DFT results

Formula & Symmetry & System & Functional & Remark & Mean atomic volume [Å³/atom] & experiment \\
\hline
Ti2VB6 & P6/mmm & - & r2SCAN meta-GGA & - & 8.2 & - \\
cubic LaNiBi & F$\bar{4}$3m & - & AM05 & - & 24.3 & - \\
tetragonal Zr$_{3}$PdZn$_{2}$ & P4/mmm & - & PET-MAD-S 1.6 (machine-learned potential) & doubtful: it relaxed to a cell whose proportions differ from the given one's by over 8% & 18.4 & - \\
cubic Mg$_{3}$HgTe$_{4}$ & P$\bar{4}$3m & - & r2SCAN meta-GGA & - & 34.1 & - \\
trigonal SnGe$_{2}$SeTe$_{2}$ & P3m1 & - & r2SCAN+rVV10 & - & 27.4 & - \\
Hg2Zn3S4Se & R3m & - & r2SCAN+SOC & - & 22.5 & - \\
orthorhombic VCrB$_{2}$ & Amm2 & P = 2.5 GPa & r2SCAN+rVV10 & - & 8.5 & - \\
tetragonal PdSi & P4/nmm & - & HSE06 hybrid DFT & - & 14.1 & PdSi (Pnma): volume = 14.51 Å³/atom (diffraction) \\
cubic Nb$_{3}$As & Pm$\bar{3}$n & - & HSEsol & - & 16.2 & Nb3As (P42/n): volume = 17.22 Å³/atom (diffraction) \\
BaSi & Pnma & - & vdW-DF-cx & - & 30.3 & BaSi (Cmcm): volume = 30.97 Å³/atom (diffraction) \\
AlB2-type MnB2 & P6/mmm & +0.75% uniaxial strain along [1-100] & MACE-MPA-0 (machine-learned potential) & - & 7.2 & unstrained MnB2 (P6/mmm): volume = 7.92 Å³/atom (diffraction) \\
orthorhombic BaRhO$_{2}$ & Cmcm & - & r2SCAN+D3(BJ) & - & 16.6 & - \\
CaZn3SeTeS2 & Pmm2 & - & HSE06 hybrid DFT & - & 25.5 & - \\
monoclinic GaAl$_{3}$N$_{4}$ & C2/m & (001)-plane biaxial strain: -1.5% & PET-MAD-S 1.6 (machine-learned potential) & - & 8.4 & - \\
Sn3Ge3Si4 & R3m & - & DFT (PBEsol) & - & 24.9 & - \\
orthorhombic In$_{2}$Ga$_{2}$N$_{3}$As & Pmm2 & (010)-plane biaxial strain: +3.6% & HSE03 & - & 16.6 & - \\